1. Rh5Zn4Ga (P4/mmm): r2SCAN meta-GGA bulk modulus 200 GPa
2. Tl₂Ca₃O₆ (Pbam): r2SCAN meta-GGA bulk modulus 112 GPa
3. TiNi9Sn2 (P4/mmm): r2SCAN meta-GGA bulk modulus 195 GPa
4. AgCrTiS₄ (P2/m): r2SCAN meta-GGA bulk modulus 60 GPa
5. Cs₂CaCdP₂ (P4̄m2): r2SCAN+rVV10 bulk modulus 28 GPa
6. MgMnTe₂ (R3m): r2SCAN+rVV10 bulk modulus 41 GPa
7. Ta3FeB7 (Cmcm): r2SCAN meta-GGA bulk modulus 314 GPa
8. CaAg₂SnS₄ (I4̄2m): r2SCAN+rVV10 bulk modulus 49 GPa
9. TiRhZnAl (F-43m): r2SCAN meta-GGA bulk modulus 167 GPa
10. C₁₀H₁₄CoN₈O₂ (P1̄): r2SCAN+rVV10 bulk modulus 17 GPa
11. RuPSe (P2₁/c): r2SCAN meta-GGA bulk modulus 164 GPa
12. Co₆ZnP₄ (P6̄m2): r2SCAN meta-GGA bulk modulus 219 GPa
13. Mg₆Pd (Cmcm): r2SCAN meta-GGA bulk modulus 51 GPa
14. ZnMnTi(PO₄)₃ (Cc): r2SCAN+U bulk modulus 137 GPa
15. Zr₃MoAl₈ (R3m): r2SCAN meta-GGA bulk modulus 131 GPa
16. α-Ti (P6₃/mmc): r2SCAN meta-GGA bulk modulus 118 GPa; vs experimental value: bulk modulus = 107 GPa (hcp, polycrystal)
17. CrO(OH) (R3m): r2SCAN+U+rVV10 bulk modulus 130 GPa; vs experimental value: CrO(OH) (Pmn21): bulk modulus = 191 GPa (300 K, synchrotron X-ray diffraction to 6.2 GPa)
18. C18H14N4O2 (P-1): r2SCAN+rVV10 bulk modulus 13 GPa
19. MgCN2 (P63/mmc): r2SCAN meta-GGA bulk modulus 106 GPa
20. La2MnRh3P4 (P-4m2): r2SCAN meta-GGA bulk modulus 136 GPa
21. La₃ScIn₄ (P4/mmm): r2SCAN meta-GGA bulk modulus 55 GPa
22. Na₅Ho₄Si₄O₁₆F (I4̄): r2SCAN meta-GGA bulk modulus 121 GPa
23. LaAgAuSi₂ (I4̄m2): r2SCAN meta-GGA bulk modulus 108 GPa
24. BaCo₄As₁₂ (Im3̄): r2SCAN meta-GGA bulk modulus 111 GPa
25. YAgGe (P6̄2m): r2SCAN meta-GGA bulk modulus 91 GPa
26. Ba₆PdAu (R3̄): r2SCAN meta-GGA bulk modulus 13 GPa
27. Ca₂Pt₃O₈ (R3̄m): r2SCAN meta-GGA bulk modulus 133 GPa
28. Hf₂Mo₃Cr (R3̄m): r2SCAN meta-GGA bulk modulus 183 GPa
29. Lu₄Zr₃O₁₂ (P1̄): r2SCAN meta-GGA bulk modulus 181 GPa
30. BaPd2In9 (P6/mmm): r2SCAN meta-GGA bulk modulus 54 GPa
31. Heusler YAg₂In: r2SCAN meta-GGA bulk modulus 86 GPa
32. ordered Hf₀.₅Zr₀.₅W₂ (F4̄3m): r2SCAN meta-GGA bulk modulus 227 GPa